First-principles data

rhombohedral Bi2 Mn1 Te4 (space group R-3m), ε_[11-20] = -1.5%, uniaxial | PBE+D3(BJ) | net spin moment 0.7 Bohr magnetons per atom
cubic Co2 Ru1 Si1 (space group Fm-3m) | LAK | net spin moment 1.4 Bohr magnetons per atom
MnGa4 (space group Im-3m), +2.4% biaxial strain in the (001) plane, other dimensions held | DFT-PBE | net spin moment 0.0 Bohr magnetons per atom
cubic GdNiSb | DFT-HSE06 | net spin moment 2.3 Bohr magnetons per atom
rhombohedral Cr1 Na1 Se2 (space group R-3m), (0001)-plane biaxial strain: +3%, cell clamped out of plane | PBE+U | net spin moment 0.8 Bohr magnetons per atom; vs measured: unstrained Cr1 Na1 Se2 (R-3m): saturation moment per atom 0.75 μB (single crystal, in a saturating field, 2 K, SQUID magnetometry)
monoclinic Ag1 Mo1 P2 Se6 (space group C2) | rev-vdW-DF2 | net spin moment 0.3 Bohr magnetons per atom
tetragonal Co4 La3 P4 Sr1 (space group P4mm) | DFT-PBE | net spin moment 0.2 Bohr magnetons per atom
SrCaFe4O8 (space group Imm2) | DFT-r2SCAN | net spin moment 0.0 Bohr magnetons per atom
orthorhombic As2 Cr1 Mn1 (space group Pmc2_1) | DFT-PBE | net spin moment 0.8 Bohr magnetons per atom
SrMn3Pt4O12 (space group Im-3) | DFT-r2SCAN | net spin moment 0.2 Bohr magnetons per atom
trigonal Cr1 N3 Ti2 (space group P-3m1), in the unit cell of Ti2MoN3 | WC | net spin moment 0.4 Bohr magnetons per atom
tetragonal manganese fluorosilicate (space group P4/mmm) | DFT (LDA) | net spin moment 0.6 Bohr magnetons per atom
orthorhombic Cr3 Hf2 N6 Zr1 (space group Amm2), P = 8 GPa | DFT-PBEsol | net spin moment 0.6 Bohr magnetons per atom
trigonal As1 Br1 Mn2 (space group P3m1), P = 4 GPa | r²SCAN+rVV10 | net spin moment 0.0 Bohr magnetons per atom
AgCrS2 (space group R-3m) | DFT-PBE | net spin moment 0.0 Bohr magnetons per atom
rhombohedral F6 Mn1 W1 (space group R-3), (0001)-plane biaxial strain: +1.6%, cell clamped out of plane | DFT-PBE | net spin moment 0.4 Bohr magnetons per atom
cubic Fe1 Sb1 V1 (space group F-43m), in the unit cell of NbFeSb | DFT-r2SCAN (remark: doubtful) | net spin moment 0.0 Bohr magnetons per atom
tetragonal Mo2 Nb1 O10 V1 (space group P4mm), shear strain of +2.4% between the [001] and [100] directions | DFT-PBE | net spin moment 0.0 Bohr magnetons per atom
tetragonal F1 Mn1 Sb1 Sr1 (space group P4/nmm), ε_[001] = +3%, uniaxial | TPSS | net spin moment 0.0 Bohr magnetons per atom
VS2 (space group Pa-3), -1% biaxial strain in the (001) plane | revPBE | net spin moment 0.5 Bohr magnetons per atom
rhombohedral Mn3 O7 P1 (space group R3m) | DFT (LDA) | net spin moment 1.1 Bohr magnetons per atom
EuTe (space group Fm-3m) | RPBE+U | net spin moment 3.5 Bohr magnetons per atom
cubic Ca3 Mn4 Si4 (space group I-43m) | DFT-PBE | net spin moment 0.7 Bohr magnetons per atom
FeCoPtNi (space group Pmmm), -1% biaxial strain in the (001) plane | DFT-PBE | net spin moment 1.4 Bohr magnetons per atom; vs measured: unstrained FeCoPtNi (alloy, Fm-3m): saturation moment per atom 1.452 μB (50 K, isothermal magnetization)